Simulation summary

When barium zirconium oxide [No. 140] ([001] axis strained uniaxially by -1.5%) is calculated with DFT-r2SCAN, the computed E_g (direct) is 3.792 eV. In experiments on unstrained BaZrO3 (cubic perovskite, Pm-3m), the smallest direct gap is 4.89 eV (UV-visible transmittance). When AlBNP [P3m1] (at 5 GPa) is calculated with DFT-PBE, the computed E_g (direct) is 1.409 eV.